Within PBEsol+SOC, hcp Ni (#194) is found to have an average DOS within approximately ±0.2 eV of the Fermi level of 1.996 states/eV per atom, a maximum atom-resolved spin moment of 0.627 μB and a magnitude of the largest atomic orbital magnetic moment of 0.047 μB. As measured, Ni (Fm-3m) has an ordered moment of 0.6 μB (for Ni, reduced to saturation at 0 K). Within PBEsol, Ta2Mo5 (#139) (remark: without LO-TO splitting) is found to have a highest phonon wavenumber at q = 0 (without LO–TO splitting) of 268 cm⁻¹. Within r2SCAN-L, In3PAs2 (#71) is found to have an average DOS within approximately ±0.2 eV of the Fermi level of 0.557 states/eV per atom. TiO2 (#194) (at a pressure of 6 GPa) was studied in MACE-MPA-0 (machine-learned potential), where its volume equals 23.2 Å3/atom. Measurements on TiO2 (P42/mnm) at ambient pressure find a volume of 10.41 Å³/atom (diffraction). Within PBEsol, SrTeSe2 (#99) is found to have a bulk modulus of 43 GPa. BaSrZnBi2 (Cmc21) was studied in r2SCAN (remark: doubtful: the gap is so narrow that the bands may be inverted), where its electron effective mass m* equals 0.08 m0. Mo3Mn2 (#123) was studied in SevenNet-l3i5 (machine-learned potential), where its G_Hill equals 76.97 GPa, its aggregate Young's modulus Y (VRH) equals 203.9 GPa, its C11 equals 272.0 GPa, its C12 equals 154.0 GPa, its C13 equals 164.9 GPa and its C33 equals 236.5 GPa. MgScTi4Ni6 (#139) (-0.8% axial strain in the [110] direction) was studied in r2SCAN, where its average DOS within approximately ±0.4 eV of the Fermi level equals 0.921 states/eV per atom, its energy relative to the unstrained structure equals 0.282 meV atom⁻¹ and its σ_uniaxial (tensile > 0) equals -0.781 GPa. AsSeBr (#186) was studied in QSGW, where its calculated min. direct gap equals 2.173 eV. KO2Cl (Cmcm) was studied in HSE06, where its volume equals 18.7 Å3/atom. Experimentally, it has a volume of 18.07 Å³/atom (293 K, diffraction). LaCoSn6 (#123) was studied in PBEsol, where its volume equals 25.6 Å3/atom. LaY2RhPd2Al3 (Amm2) (+3% uniaxial strain along [001]) was studied in PBEsol+SOC, where its calculated bandgap equals 0.00 eV. CdSiP2 (#115) was studied in r2SCAN, where its absorption edge at α = 10 μm⁻¹ equals 2.550 eV, its R(589 nm) equals 30.29 %, its refractive index at 589 nm equals 3.438, its extinction coefficient at 589 nm equals 0.177, its refractive index at 193 nm equals 1.636 and its extinction coefficient at 193 nm equals 2.800. In experiments on CdSiP2 (I-42d), the refractive index is 3.414 (at 632.8 nm, in the basal plane, 300 K). Mg3Y3PtAgAl (#174) was studied in PBEsol, where its E_form equals -0.53 eV/atom. Within HSE06, TiRuO3 (R3c) is found to have a calculated min. direct gap of 1.399 eV. V2MoAl (#131) was studied in r2SCAN, where its R(589 nm) equals 59.18 % and its refractive index at 193 nm equals 1.157. TiS2 (#205) was studied in GFN1-xTB (tight binding), where its speed of sound (shear waves, polycrystal) equals 4.100 km s⁻¹ and its elastic Debye temperature θ_D equals 530.8 K. When TiS2 (P-3m1) is measured, the Debye temperature is 234 K (calorimetric, from T^3 term below 7 K, low-temperature heat capacity). La2Bi2In2O (#139) was studied in HISS, where its calculated bandgap equals 0.00 eV. Tl4MoS4 (#215) was studied in MACE-MPA-0 (machine-learned potential), where its E_form equals -0.35 eV/atom. Within MACE-MPA-0 (machine-learned potential), ScN (#136) (using the GaN cell parameters) is found to have a C11 of 211.4 GPa, a C12 of 414.1 GPa, a C13 of 354.7 GPa, a C33 of 415.4 GPa and a C44 of 1.07 GPa. Within TM, V4GaGeC2 (#187) is found to have an average DOS within approximately ±0.2 eV of the Fermi level of 0.515 states/eV per atom. Within r2SCAN+D3(BJ), CS2 (#166) (remark: doubtful) is found to have an electron effective mass m* of 1.62 m0. TaV2N3 (#155) was studied in TM, where its E_form equals -1.26 eV/atom. Within vdW-DF-C09, LaFeO3 (Imma) is found to have a calculated bandgap of 0.43 eV. NaBiCl6 (R-3m) was studied in r2SCAN (remark: doubtful), where its hole conductivity effective mass (directional harmonic mean) equals 1.768 m0. Within HSE06+D3, Ga3TeSe2 (C2/m) is found to have a volume of 27.2 Å3/atom. Within HSE06, MgCdTe2 (Amm2) (+3% uniaxial strain along [010]) is found to have a calculated bandgap of 2.09 eV. Within LDA, MnPtNiAl (F-43m) (at 4 GPa) is found to have an average DOS within approximately ±0.2 eV of the Fermi level of 0.624 states/eV per atom, a ⟨v_F⟩ of 4.527 10⁵ m/s, a spin polarisation of the electronic states near the Fermi level of -29.28 % and a maximum atom-resolved spin moment of 3.270 μB. In2Ga2SeTe3 (R3m) (-1.2% biaxial strain in the (0001) plane) was studied in r2SCAN, where its ⟨σ_∥⟩ (tension positive) equals -0.943 GPa. Within WC, Rb2AgAuH6 (#139) is found to have an elastic Debye temperature θ_D of 198.7 K. CaF2-type PtAl2 was studied in HSE12s, where its calculated bandgap equals 0.00 eV. In the lab, it shows a band gap of 0 eV (a metal, no gap). TiRhAuSn (#216) was studied in PBEsol, where its volume equals 16.7 Å3/atom.